Calculated properties

Nb2Ta3 (I4/mmm, tetragonal) | optB88-vdW | formation energy: 0.00 eV/atom
PtGe4Se3Te2 (R3m, rhombohedral) | PET-OMAD-S (machine-learned potential) (remark: without LO-TO splitting) | highest phonon wavenumber at q = 0 (without LO–TO splitting): 213 1/cm
W3MoS8 (Imm2, orthorhombic), -3% strain applied along the [100] axis | PBE+D3(BJ) | atomic volume: 17.0 Å³/atom
SnSi3O8 (Fmm2) | GGA-PBEsol | electron effective mass m*: 0.88 m0
ZrSn3S8 (R-3m, rhombohedral), +0.8% strain applied along the [0001] axis | r2SCAN+D3(BJ)-ATM (remark: without LO-TO splitting) | highest phonon wavenumber at q = 0 (without LO–TO splitting): 335 1/cm
In5GaSbAs5 (P3m1, trigonal) | optB88-vdW | atomic volume: 30.0 Å³/atom
HfZrS4, two-dimensional crystal | HSE | computed band-gap energy: 1.91 eV
SnGeSi (Cm, monoclinic), biaxially strained by +1.6% in the (001) plane | GGA-PBE | maximum first-shell Si–neighbour separation r_max: 2.639 Å | lattice strain perpendicular to the (001) planes: -0.982 %
SnGe (P3m1, trigonal), using the InSn cell parameters | WC+SOC (remark: doubtful) | N(E) within ~0.2 eV of EF: 0.506 states/eV per atom | average Fermi velocity: 8.271 10⁵ m/s
Ti3Ta2Nb2N7 (R3m), at 6 GPa | rSCAN | N(E) within ~0.4 eV of EF: 0.400 states/eV per atom
CoSi (Fm-3m) | PET-OMat-S (machine-learned potential) | formation energy: 0.11 eV/atom [experiment: CoSi (FeSi type, P213): formation enthalpy -24 kcal/mol]
alpha-PbO2-type SnO2 (Pbcn) | GGA-PBE | computed band-gap energy: 1.59 eV [experiment: SnO2 (Pbcn): band gap 3.74 eV (film, optical transmission)]
InGa2AlSb4 (Pmm2, orthorhombic), biaxially strained by -1.6% in the (001) plane | PET-OMAD-S (machine-learned potential) | atomic volume: 29.7 Å³/atom
GeSi2N4 (P2_1/m, monoclinic), biaxially strained by +0.8% in the (001) plane | PBE+D3 | computed minimum direct band gap: 3.667 eV
W2MoO9 (P-3m1, trigonal), biaxially strained by +2.4% in the (11-20) plane | r²SCAN (remark: doubtful) | direction-averaged hole mass mh (harmonic mean): 1.860 m0
t-zirconium dioxide | r²SCAN | Hill shear modulus: 71.11 GPa | E_VRH: 189.6 GPa | stiffness matrix element C11: 375.9 GPa | stiffness matrix element C12: 228.6 GPa | stiffness matrix element C13: 64.48 GPa [experiment: Young's modulus 205 GPa (298 K, partially stabilised with 3 mol% Y2O3); ZrO2 (phase not stated): shear modulus 95 GPa (ceramic, 298 K, dense, CaO-stabilised)]
ZrTiSi4 (F222, orthorhombic), biaxially strained by -1.6% in the (010) plane | GGA-PBEsol | atomic volume: 14.7 Å³/atom
RuWO5 (I4mm, tetragonal) | GGA-PBEsol | density ρ: 5.153 g/cm3 | nearest-neighbor distance averaged over all atoms: 1.846 Å | a: 5.212 Å | cell length c: 8.657 Å | ⟨d⟩ from the Ru site to its 5 NNs: 1.885 Å
Sr2MnS4 (I4/mmm, tetragonal), biaxially strained by +2.4% in the (001) plane | GGA-PBEsol | magnetic moment: 0.47 μB/atom
YScAlN3 (Amm2, orthorhombic), at a pressure of 4 GPa | mBJ | computed band-gap energy: 1.29 eV
ZrTiSe4 (P-4m2, tetragonal) | GGA-PBE (remark: doubtful) | N(E) within ~0.2 eV of EF: 0.108 states/eV per atom
BaSrTi2O6 (BST50) (P4/mmm, tetragonal), biaxially strained by -2.4% in the (100) plane | GGA-PBE | strain-induced change in total energy: 16.38 meV per atom | mean in-plane stress (negative in compression): -8.802 GPa
Co2NiCu (I4/mmm, tetragonal) | PET-OMat-S (machine-learned potential) | formation energy: 0.11 eV/atom
CdCl2-type CoCl2 (R-3m), +1.6% uniaxial strain along [11-20], other dimensions held | HSE | maximum spin magnetic moment on a single atom: 2.691 Bohr magnetons [experiment: unstrained CoCl2 (rhombohedral, R-3m): ordered moment 3.1 μB (for Co, neutron diffraction)]